RbReO3S (P21/c): calculated and measured properties

Volume
- expt.: 21.66 Å³/atom (diffraction)
- calculated, r2SCAN: 21.85 Å³/atom